Sn$_2$Te$_3$ (space group P1, triclinic) (-0.5% biaxial strain parallel to (001)) was studied in HSE06, where its calculated smallest direct gap equals 0.974 eV, its energy relative to the unstrained cell equals 0.127 meV/atom and its mean in-plane stress, positive in tension equals -0.151 GPa. Within vdW-DF-C09, ordered Mg$_{0.125}$Zn$_{0.875}$O (space group Cm, monoclinic) (+0.8% biaxial strain parallel to (100)) is found to have a hole mass (harmonic mean over directions) of 0.612 m_e. FeCo$_9$Pt$_2$ (space group P3m1, trigonal) (+2% biaxial strain parallel to (11-20)) was studied in EAM (force field), where its volume equals 11.9 Å³/atom. PtPdZnGa (space group P4mm, tetragonal) was studied in optB86b-vdW, where its formation energy equals -0.55 eV/atom. Within r2SCAN+D3(BJ), VTe$_2$ (space group R3m, rhombohedral) (P = 0.5 GPa) is found to have a lattice constant a of 3.609 Å, a lattice constant c of 20.21 Å, a density of 6.691 g/cm³ and a mean distance to the nearest neighbour of 2.701 Å. ScAl$_6$GaAs$_8$ (space group P3m1, trigonal) was studied in r²SCAN, where its density equals 3.865 g/cm³, its mean distance to the nearest neighbour equals 2.470 Å, its lattice constant a equals 4.028 Å, its lattice constant c equals 26.79 Å and its mean distance from the As site to its 4 nearest neighbours equals 2.483 Å. Within PBEsol, L12 TiCo$_3$ (space group Pm-3m, cubic) (+3% biaxial strain parallel to (110)) is found to have a density of 7.977 g/cm³, a mean distance to the nearest neighbour of 2.466 Å, a shortest distance from Ti to its first shell of neighbours of 2.466 Å, a longest distance from Ti to its first shell of neighbours of 2.590 Å and a strain normal to the (110) plane of -1.938 %. Within PET-MAD-S 1.6 (machine-learned potential), MgHgZn$_3$Se$_5$ (space group Imm2, orthorhombic) is found to have a shear modulus (Hill average) of 23.23 GPa, a Young's modulus (Hill average) of 61.08 GPa, a Poisson's ratio (Hill average) of 0.315, a longitudinal speed of sound in a polycrystal of 3.960 km/s, a transverse speed of sound in a polycrystal of 2.059 km/s and an elastic Debye temperature of 235.5 K. Cs$_2$GeCl$_5$Br (space group I4mm, tetragonal) was studied in PBEsol, where its volume equals 30.2 Å³/atom. Within MEAM (force field), CoNi (space group R-3m) is found to have an energy relative to the P4/mmm structure of -7.60 meV/atom. CsCl-type CuZr (+1.5% uniaxial deformation along [111]) was studied in PBEsol, where its lowest optical phonon at the zone centre (negative if imaginary) equals 148.9 cm⁻¹. C$_6$H$_5$NO$_2$ (space group P-1, triclinic) (P = 1 GPa) was studied in M06-SX, where its calculated band gap equals 4.76 eV. ZnInPTe (space group R3m, rhombohedral) was studied in HSE06 (remark: doubtful: it includes the strain energy of another functional's geometry), where its formation energy equals -0.45 eV/atom. Hf2ZrSnSe8 (space group C2/m) was studied in r2SCAN+rVV10, where its formation energy equals -1.23 eV/atom. Mn$_2$CuSi (space group F-43m, cubic) was studied in SevenNet-l3i5 (machine-learned potential) (remark: without LO-TO splitting), where its highest zone-center phonon equals 315 cm-1. Within HSE06, SC16 GaAs (space group Pa-3) (+2.4% biaxial strain in the (001) plane) is found to have a volume of 21.9 Å³/atom. As measured, unstrained GaAs (F-43m) has a volume of 22.59 Å³/atom (diffraction). Within PBEsol, CrAu3 (space group P63/mmc) (spins 90° spiral) is found to have a magnetic moment of 0.00 μB/atom. Within PBEsol, ZrFeCo$_4$ (space group F-43m, cubic) is found to have a density of states within about 0.2 eV of the Fermi level of 1.092 states/eV per atom, a spin polarisation near the Fermi level of -63.81 %, a largest spin moment on one atom of 2.755 μB, a magnetocrystalline anisotropy (positive for an easy axis) of 0.000 meV/atom, a magnetocrystalline anisotropy per volume (positive for an easy axis) of 0.000 MJ/m³ and an orbital moment of the most magnetic element of 0.077 μB. In2AlSb3 (space group Fmmm) was studied in PBEsol, where its volume equals 26.1 Å³/atom. MnRhPdGa (space group F-43m) was studied in r²SCAN, where its magnetic moment equals 1.18 μB/atom. Within r2SCAN+SOC, Sc2HfZr3Zn6 (space group I4mm) (+1% biaxial strain in the (001) plane) is found to have a density of states within about 0.4 eV of the Fermi level of 0.652 states/eV per atom. Within PBEsol, Ir$_2$Co$_3$Ag (space group P3m1, trigonal) is found to have a volume of 12.9 Å³/atom. Within r²SCAN, hexagonal URe$_2$ (+2% uniaxial deformation along [0001]) is found to have a mean transverse strain of -0.748 %. MgZn$_5$S$_5$Se (space group P3m1, trigonal) was studied in r²SCAN, where its formation energy equals -1.06 eV/atom. Within HSE06, SnTiTe$_4$ (space group P2/m, monoclinic) is found to have a calculated band gap of 0.00 eV. TaNb$_6$Co$_6$ (space group R-3m, rhombohedral) was studied in mBEEF (remark: doubtful: it includes the strain energy of another functional's geometry), where its formation energy equals -0.16 eV/atom. Cd$_3$Y$_4$Fe$_2$ (space group P2/m, monoclinic) was studied in PBEsol+DMFT, where its largest lasting moment of a d shell in the paramagnet equals 1.279 μB, its largest instantaneous moment of a d shell equals 2.089 μB and its mass enhancement of the quasiparticles equals 2.107. Within r²SCAN, FePbTeO$_6$ (space group P-31c, trigonal) (remark: doubtful) is found to have a magnetic moment of 0.22 μB/atom. sellaite (MgF$_2$) (+3% biaxial strain parallel to (110)) was studied in GW (G₀W₀@PBEsol), where its calculated smallest direct gap equals 11.04 eV. In the lab, unstrained MgF2 (P42/mnm) shows an optical gap of 11.8 eV (single crystal, approximate one-photon absorption edge). Cs2TlAs (space group Amm2) was studied in rSCAN, where its calculated smallest direct gap equals 0.455 eV. Within SevenNet-0 (machine-learned potential), Mo4Ru3Co (space group I4/mmm) is found to have a volume of 14.5 Å³/atom. Within PBEsol+DMFT, RuAl$_2$ (space group I4/mmm, tetragonal) (-2% uniaxial deformation along [110]) is found to have a largest lasting moment of a d shell in the paramagnet of 0.000 μB, a largest instantaneous moment of a d shell of 1.376 μB and a mass enhancement of the quasiparticles of 1.088.